First-principles data

| Formula | Symmetry | System | Method | Remark | Result | experimental value |
|---|---|---|---|---|---|---|
| 10H-SiC | P3m1 | +0.5% biaxial strain in the (10-10) plane | DD-r²SCANH | - | calculated smallest direct gap 4.467 eV | unstrained SiC (cubic, F-43m): smallest direct gap 6.0 eV (300 K) |
| Sr2CaZn | No. 99 | - | PBEsol+D3(BJ) | - | calculated band gap 0.00 eV | - |
| TiIn3 | I4/mmm | - | rev-vdW-DF2 | - | volume 21.4 Å³ per atom | - |
| Cu3Au-type Mn3Pt | - | -1.2% uniaxial strain parallel to [110] | mBEEF | - | volume 15.2 Å³ per atom | unstrained Mn3Pt (Pm-3m): volume 14.08 Å³/atom (diffraction) |
| BaCaCu2P2 | No. 164 | - | DFT-HSE06 | - | volume 20.9 Å³ per atom | - |
| IrRu3 | No. 194 | - | MS0 | - | volume 13.4 Å³ per atom | - |
| 3R-CuInO2 | - | shear strain of +3.6% between the [0001] and [1-100] directions | SevenNet-0 (machine-learned potential) | - | energy relative to the unstrained cell 0.634 meV/atom; shear stress 0.394 GPa | - |
| ZnIn2SnN4 | No. 121 | - | DFT-r2SCAN | doubtful: the gap is so narrow that the bands may be crossed or inverted | calculated smallest direct gap 0.107 eV | - |
| InS | No. 166 | -3% (0001) biaxial strain | r²SCAN+D3(BJ) | - | strain normal to the (0001) plane 2.059 % | - |
| Ag3CuS2 | R-3m | - | PET-OMat-S (machine-learned potential) | - | elastic constant C44 10.21 GPa; Poisson's ratio (Hill average) 0.402; longitudinal speed of sound in a polycrystal 3.452 km/s; transverse speed of sound in a polycrystal 1.400 km/s; elastic Debye temperature 161.5 K | - |
| Zn2InNO2 | No. 36 | - | DFT-PBEsol | - | bulk modulus 136 GPa | - |
| Ga5PAs2Sb2 | Imm2 | - | PET-OMat-S (machine-learned potential) | - | volume 25.5 Å³ per atom | - |
| CaTiN2 | No. 59 | - | DFT-HSE06 | - | calculated smallest direct gap 1.796 eV | - |
| ZrAgGa | No. 216 | - | PET-OMat-S (machine-learned potential) | - | lowest optical phonon at the zone centre (negative if imaginary) 160.5 cm⁻¹ | - |
| CdSnGeO5 | No. 15 | - | HISS | without LO-TO splitting | top optical phonon 892 cm⁻¹ | - |
| rhombohedral BaBiO3 | No. 148 | +2.25% equibiaxial strain in (11-20), other strain components zero | HSE03 | doubtful: the cells may differ in a second way, such as a distortion that only some of them made, so their differences needn't come from the stated change | calculated band gap 0.52 eV | - |